First-principles data

## Fe1 La1 Ni4 (space group P-6m2)
MACE-MPA-0 (machine-learned potential) results
volume per atom: 15 A^3/atom

## hexagonal GaP
GGA-PBEsol results
volume per atom: 21 A^3/atom
experiment: GaP (F-43m): volume = 20.24 Å³/atom (diffraction)

## Hf1 Nb1 O6 Pb2 (space group P4/mmm)
MACE-MPA-0 (machine-learned potential) results
volume per atom: 14 A^3/atom

## Mo3 W4 (space group C2/m), +0.75% [001] uniaxial strain
EAM (force field) results
volume per atom: 16 A^3/atom

## Bi1 Sb1 Se1 Te2 (space group C2/m)
LDA results
volume per atom: 30 A^3/atom

## O6 Pb2 Sn1 Ti1 (space group Pmm2), biaxially strained by -0.5% in the (001) plane
SevenNet-0 (machine-learned potential) results
volume per atom: 14 A^3/atom

## Ge2Si3 (space group Cm)
CHGNet 0.3.0 (machine-learned potential) results
volume per atom: 22 A^3/atom

## C3 Ge2 Pb1 Si4 (space group R3m)
GFN1-xTB (tight binding) results
volume per atom: 16 A^3/atom